When Si₅C₄Ge [No. 82] (+0.5% biaxial strain in the (001) plane) is calculated with GGA-PBE, the minimum optical phonon frequency ω_min at the Γ point (imaginary modes negative) is 218.5 cm^-1. When ZrGe₂O₆ [No. 21] is calculated with r²SCAN, the crystallographic density D_x is 3.167 g/cm^3, the avg. NN distance r_NN is 1.760 Å, the lattice parameter a is 5.448 Å, the b lattice parameter is 10.24 Å, the unit-cell edge length c is 6.249 Å and the average of the 4 shortest interatomic distances from the Zr site is 1.949 Å. When Al3TaO7 [Cmmm] is calculated with GGA-PBE, the harmonic mean of the directional hole effective masses is 0.935 m_e. When NiCoSi₄ [No. 123] (-2.4% biaxial strain in the (001) plane) is calculated with revPBE, the cell volume per atom is 13.0 Å³ per atom. We ran revPBE on cubic NbSrO₃ (at 5 GPa) and found that its density of states N(E) averaged over approximately E_F ± 0.2 eV is 0.240 states/eV per atom. We ran PET-MAD-S 1.6 (machine-learned potential) on ScBAs2 [Cm] (-3% biaxial strain in the (001) plane) and found that its cell volume per atom is 16.9 Å³ per atom. We ran GGA-PBEsol on Co3Zn3As2 [Pmm2] (on the lattice of Pt3Zn3As2) and found that its net magnetic moment μ is 0.32 μB per atom. We ran MACE-MPA-0 (machine-learned potential) on CaCu₂O₂ [No. 141] and found that its E_form is -1.51 eV/atom. When Mn2FeVO6 [P4/mmm] is calculated with MACE-MPA-0 (machine-learned potential) (remark: without LO-TO splitting), the top zone-centre optical mode is 692 cm^-1. When Ga₆P₅As [No. 115] (+0.5% uniaxial strain along [100]) is calculated with GFN1-xTB (tight binding), the energy difference ΔE with respect to the unstrained lattice is 0.173 meV atom⁻¹ and the uniaxial tensile stress (negative in compression) is 0.486 GPa. We ran MS2 on MoSSe [No. 187] and found that its calculated smallest valence-to-conduction band gap at the same k-point is 0.868 eV. When cassiterite (SnO₂) is calculated with GGA-PBE, the cell volume per atom is 12.9 Å³ per atom. Experiment gives SnO2 (P42/mnm) a volume of 11.91 Å³/atom (diffraction). We ran SevenNet-0+D3(BJ) (machine-learned potential) on Ag₃Cl₂F [No. 139] and found that its E_form is -0.66 eV/atom. We ran GGA-PBE on AgCo [No. 187] and found that its cell volume per atom is 14.6 Å³ per atom. We ran GGA-PBE on TiCo2Al [P4/mmm] (+3% biaxial strain in the (110) plane) (remark: doubtful) and found that its net magnetic moment μ is 0.23 μB per atom. In the lab, unstrained TiCo2Al (L2_1, Fm-3m) shows a saturation moment per atom of 0.175 μB. We ran Vashishta (force field) on 27R-SiC (+0.8% uniaxial strain along [11-20]) and found that its energy difference ΔE with respect to the unstrained lattice is 0.681 meV atom⁻¹ and its uniaxial tensile stress (negative in compression) is 2.624 GPa.